Computed values

At the PBEsol+SOC level, PtNi (space group Pmmn) shows a total magnetic moment per atom of 0.48 μ_B/atom. Experiment gives PtNi (disordered, Fm-3m) a saturation moment per atom of 0.25 μB (disordered, vibrating sample magnetometer).
At the HSE level, MnFe$_5$Ga$_4$ (space group P4/mmm, no. 123) shows a total magnetic moment per atom of 1.37 μ_B/atom.
According to mBJ, α-manganese(II) sulfate (applied [010]–[100] shear of +3%) has a total magnetic moment per atom of 0.83 μ_B/atom.
At the HSE level, Ba2RuNbO6 (space group P4/mmm) (P4/mmm order with 67% unlike pairs) (remark: doubtful: a missing or small moment may come from starting with too little spin, or none) shows a total magnetic moment per atom of 0.00 μ_B/atom.
According to GGA-PBEsol, Co3Ru2Cu2 (space group C2/m) (on the lattice of Co3Ni2Cu2) has a total magnetic moment per atom of 0.43 μ_B/atom.
According to HSE, Mn$_2$Ga$_5$ (space group P4/mbm, no. 127) ((110)-plane biaxial strain: +1.2%) has a total magnetic moment per atom of 0.91 μ_B/atom. When unstrained Mn2Ga5 (P4/mbm) is measured, the saturation moment per atom is 0.3871 μB (magnetisation measurement).
At the MGGAC level, V5MnFe4 (space group P4/mmm) (-1.5% biaxial strain in the (001) plane) (remark: doubtful) shows a total magnetic moment per atom of 0.34 μ_B/atom.
According to TM, ZrNb3CrN5 (space group R3m) has a total magnetic moment per atom of 0.23 μ_B/atom.